DFT results

* V2MoS4Se2 (P-6m2): TASK net spin moment 0.22 μB per atom
* CsRbRuCl4Br2 (I-4m2): PET-OMat-S (machine-learned potential) bulk modulus B_0 10 GPa
* Li3SbO4 (I4/mmm): PBEsol crystallographic density D_x 4.675 g/cm3, mean nearest-neighbour distance 2.013 Å, a 4.138 Å, lattice parameter c 8.572 Å, ⟨d_NN⟩ (Sb site, 6-fold coordination) 2.016 Å
* Rb3NbO8 (I-42m): PBEsol volume 16.5 Å^3/atom
* Ni2CuAuSe8 (C2/m): PBEsol+DMFT max. long-lived d moment (PM state) 0.151 μ_B, maximum instantaneous local moment of a d shell 1.094 μ_B, quasiparticle mass enhancement 1.164
* AgScF4 (P4/mmm): PBEsol ΔE_f -2.84 eV per atom
* HgS (P42/mnm): sX-LDA calculated smallest direct gap 0.332 eV [experiment: HgS (P3121): band gap 2.1 eV (red form)]
* RuNiCu (Imm2), uniaxial ε_[010] = +2.4%, ε_⊥ = 0: r2SCAN mean nearest-neighbour distance 2.529 Å, distance from copper to the closest atom in its first coordination shell 2.529 Å, largest Cu–ligand distance in the first coordination shell 2.617 Å
* ordered Hg0.5Zn0.5Te (P3m1): HSE06 calculated energy gap 0.90 eV
* In4B3P7 (Imm2): r2SCAN calculated smallest direct gap 0.654 eV
* Mo4SeTe7 (P3m1): r2SCAN+rVV10 ΔE_f -0.35 eV per atom
* VPt3 (Pm-3m), +1% biaxial strain in the (001) plane: CHGNet 0.3.0 (machine-learned potential) volume 15.1 Å^3/atom [experiment: unstrained VPt3 (Pm-3m): volume 14.49 Å³/atom (diffraction)]